DFT results

Compound  Space group  Case  lab value  Theory  Remark  Result
Sc2S3 (scandium sesquisulfide)  No. 12  scandium vacancy defect (Vac_Sc), Wyckoff position 2d (0, 0.5, 0.5)  -  HSE06 hybrid DFT  -  (-1/+1) charge transition level above the VBM 0.76 eV; (-1/+1) charge transition level below the CBM 1.15 eV; (-3/-1) charge transition level above the VBM 0.86 eV; (-3/-1) charge transition level below the CBM 1.06 eV
CsUVO6  P21/c  (100) surface, ending in Cs over O  -  r2SCAN meta-GGA  -  mean tensile surface stress (τ11 + τ22)/2 -0.5 N/m
anatase TiO2  I41/amd  interstitial Li, in the growth that favours it most  -  r²SCAN with HSE06 band edges  -  E_form at the VBM (q = +1) -3.46 eV; E_form at the VBM (q = 0) 0.17 eV
Bi2GeO5  No. 36  interstitial germanium (Ge_i)  -  HSE06 hybrid DFT  further charges may be stable  (+3/+4) charge transition level above the VBM 2.41 eV; (+3/+4) charge transition level below the CBM 1.38 eV; (0/+3) charge transition level above the VBM 2.68 eV; (0/+3) charge transition level below the CBM 1.11 eV
SrGaO(BO3)  Pbam  O vacancy, site 8i at 0.01 0.23 0.3  -  DD-RSH-CAM  further charges may be stable; By its imaginary polar vibration the perfect crystal would distort at 0 K, and these numbers are for the undistorted form  (0/+2) charge transition level above the VBM 5.29 eV; (0/+2) charge transition level below the CBM 2.86 eV
BiNi2S  No. 51  -  -  r²SCAN+rVV10  -  geometric thickness of one layer (without vdW radii) 3.55 Å; centre-to-centre layer separation in the crystal 6.59 Å; d_min (interlayer, atom to atom) 3.70 Å
MgCdTe2  Pmc21  Mg on Cd's site, in the growth that favours it most  -  r²SCAN+rVV10 with HSE06 band edges  -  E_form at the VBM (q = 0) -0.02 eV
SiC (silicon carbide)  No. 156  -  SiC (R3m): volume 10.33 Å³/atom (diffraction)  r2SCAN meta-GGA  -  mean atomic volume 10.3 Å³/atom
InGaN2  Pmc21  N on Ga's site  -  r²SCAN with HSE06 band edges  -  (0/+1) charge transition level above the VBM 1.18 eV; donor ionization energy (0/+1) 0.40 eV
GaHg2AgS4  No. 121  interstitial hydrogen (H_i), in the growth environment that most promotes this defect  -  r²SCAN with HSE06 band edges  -  formation energy (EF = Eg/2) 0.64 eV
Sn7Ni2Nd3  No. 65  (001) surface plane, top layer Nd2Sn3, then NdNi2Sn4 and, on the other side, top layer NdNi2Sn4, then Nd2Sn3  -  r2SCAN meta-GGA  -  γ_avg 0.95 J/m2; mean tensile surface stress averaged over in-plane directions 1.7 N/m
ScBiS3  No. 11  bismuth-on-sulfur antisite defect (Bi_S), Wyck. 2e, frac. coords [0.73, 0.25, 0.97]  -  r²SCAN+rVV10 with HSE06 band edges  further charges may be stable  emission FWHM at room temperature for electron capture in charge state 0 0.32 eV